DD-RSH-CAM predicts that 3R-WS2 (R3m) (+2.4% uniaxial strain along [1-100]) has a calculated min. direct gap of 2.204 eV. In the lab, unstrained WS2 (3R, R3m) shows a smallest direct gap of 2.06 eV (77 K, A exciton transition energy, exciton binding not added). r²SCANh predicts that AgGaSeTe (I212121) has a calculated min. direct gap of 1.305 eV. DFT-HSE06 gives Li2BeGeSe4 (I-4) (on the lattice of Li2BeSiSe4) a calculated min. direct gap of 3.294 eV. LC-ωPBE predicts that In6NP2As3 (P3m1) has a calculated min. direct gap of 3.894 eV. r²SCAN+D4 predicts that beryllium arsenide (P63/mmc) has a calculated min. direct gap of 2.398 eV. PBEsol+D3(BJ) gives GaAl3N4 (P-4m2) (-1% biaxial strain in the (100) plane) a calculated min. direct gap of 3.199 eV. Experiment gives Al0.75Ga0.25N (alloy, wurtzite, P63mc) a band gap of 5.25 eV (film, 300 K, deep-UV photoluminescence). revPBE0 predicts that MgCuP (P4/nmm) has a calculated min. direct gap of 1.988 eV. DFT (LDA) predicts that MgSO4 (Pmn21) has a calculated min. direct gap of 6.169 eV. DFT-HSE06 predicts that CsSnP (R3m) has a calculated min. direct gap of 1.032 eV and a directional harmonic mean hole mass ⟨1/m_h*⟩⁻¹ of 0.399 m0. DFT-HSE06 predicts that VRhSn (F-43m) (on the lattice of TaRhSn) has a calculated min. direct gap of 1.573 eV. TASK gives chalcopyrite CuGaS2 (I-42d) a calculated min. direct gap of 1.848 eV. In the lab, it shows a band gap of 2.43 eV. GW (G0W0 from HSE06) predicts that Sr3La2O5Te (P4/mmm) has a calculated min. direct gap of 2.534 eV and a median of the optical transition energies of 7.626 eV.